ordered VNbMo0.5W0.5P3 (R3, no. 146) was studied in MACE-MPA-0 (machine-learned potential), where its heat of formation equals -0.8 eV atom⁻¹. WTiSiGe3 (Cm, no. 8) was studied in r2SCAN, where its heat of formation equals -0.1 eV atom⁻¹. Within r2SCAN, BaIn5 (P6/mmm, no. 191) is found to have a heat of formation of -0.3 eV atom⁻¹. MgZrCu (P4/nmm) was studied in PBEsol, where its heat of formation equals -0.1 eV atom⁻¹. MgNbCuNi (F-43m, no. 216) was studied in r2SCAN, where its heat of formation equals 0.0 eV atom⁻¹. LiAg2SbS4 (I-4, no. 82) was studied in SOGGA11, where its heat of formation equals -0.2 eV atom⁻¹. Within RPA@r²SCAN, Hf2RuN3 (Immm, no. 71) is found to have a heat of formation of -1.1 eV atom⁻¹. Within TM, Ba2CuO2F2 (I4/mmm) (remark: doubtful: it includes the strain energy of another functional's geometry) is found to have a heat of formation of -2.7 eV atom⁻¹. Within optB88-vdW, La2PtAuZn4 (Amm2) is found to have a heat of formation of -0.6 eV atom⁻¹. InGa3Al2P6 (Pmm2) was studied in PET-OMAD-S+D3(BJ) (machine-learned potential), where its heat of formation equals -0.4 eV atom⁻¹. Within r2SCAN, MgPb2SnS4 (C2/m, no. 12) is found to have a heat of formation of -0.8 eV atom⁻¹. Cs2TlTaSe4 (I-42m, no. 121) was studied in MACE-MPA-0 (machine-learned potential), where its heat of formation equals -1.0 eV atom⁻¹. Within LDA, SrGeP (P4/nmm) (remark: doubtful: it includes the strain energy of another functional's geometry) is found to have a heat of formation of -0.7 eV atom⁻¹. La2Fe2AlSiC (Cm, no. 8) was studied in HSE06, where its heat of formation equals -0.1 eV atom⁻¹. BAl4N2As3 (I-4m2) was studied in PET-OMAD-S (machine-learned potential), where its heat of formation equals -0.5 eV atom⁻¹. Within rVV10, ordered Sb2S1.5Se0.5Te (R3m, no. 160) is found to have a heat of formation of -0.2 eV atom⁻¹. Rb2P2SO5 (Imm2) was studied in PBEsol, where its heat of formation equals -1.9 eV atom⁻¹. Within PBEsol, Ti3C (R-3c) is found to have a heat of formation of -0.5 eV atom⁻¹. Within PBEsol, Ta2VC (P6_3/mmc, no. 194) is found to have a heat of formation of -0.2 eV atom⁻¹. Within TM, LaNbO4 (Cmc2_1, no. 36) is found to have a heat of formation of -3.2 eV atom⁻¹. Within optB88-vdW, Pb2CdSnTe4 (R3m, no. 160) is found to have a heat of formation of -0.4 eV atom⁻¹. Within PBEsol, TaZrC (P31m, no. 157) is found to have a heat of formation of -0.6 eV atom⁻¹. MgHgZnSe3 (Cm) was studied in r²SCAN+D3(BJ), where its heat of formation equals -0.8 eV atom⁻¹. RhPdAs (F-43m, no. 216) was studied in PBEsol, where its heat of formation equals -0.4 eV atom⁻¹. Within r²SCAN+D3(BJ), MgAl2S4 (R-3m, no. 166) is found to have a heat of formation of -1.4 eV atom⁻¹. Al3P2As (Pmn21) was studied in r2SCAN, where its heat of formation equals -0.7 eV atom⁻¹. LaScCN2O2 (P3m1, no. 156) was studied in WC, where its heat of formation equals -2.1 eV atom⁻¹. ScHfZr3 (Cm, no. 8) was studied in rev-vdW-DF2, where its heat of formation equals 0.0 eV atom⁻¹. KAlSe2 (I-42d) was studied in rev-vdW-DF2, where its heat of formation equals -1.1 eV atom⁻¹. Within rev-vdW-DF2, Cu2ZnSnS4 (P-42m) is found to have a heat of formation of -0.6 eV atom⁻¹. In the lab, Cu2ZnSnS4 (I-4) shows a formation enthalpy of -467.6 kJ/mol, or -0.6058 eV/atom. InAlBAs3 (P3m1) was studied in HSE06, where its heat of formation equals -0.1 eV atom⁻¹. LiLa2RuO6 (C2/m, no. 12) was studied in PBEsol (remark: not the ground state), where its heat of formation equals -2.5 eV atom⁻¹.